{"formula": "Ba2Ta3Nb12O32", "sg": "R3, #146", "xc": "DFT (r2SCAN)", "volume [A^3/atom]": 13}
{"formula": "Rb2Hf3O6(O2)", "sg": "C2/m, #12", "xc": "hybrid DFT (HSE06)", "volume [A^3/atom]": 18}
{"formula": "(ClF4)(BF4)", "sg": "Amm2, #38", "xc": "r²SCAN+rVV10", "volume [A^3/atom]": 12}
{"formula": "ZnGeTe2", "sg": "R3m, #160", "xc": "hybrid DFT (HSE06)", "volume [A^3/atom]": 31}
{"formula": "β-palladium hydride", "lab value": "volume = 8.52 Å³/atom (diffraction)", "xc": "DFT (r2SCAN)", "volume [A^3/atom]": 9}
{"formula": "Ti2CdN", "sg": "P63/mmc", "xc": "DFT (r2SCAN)", "volume [A^3/atom]": 14}
{"formula": "KNaTaWO6", "sg": "P4bm, #100", "xc": "DFT (r2SCAN)", "volume [A^3/atom]": 12}
{"formula": "Ta2NbRu3", "sg": "Pmma, #51", "xc": "DFT (r2SCAN)", "volume [A^3/atom]": 16}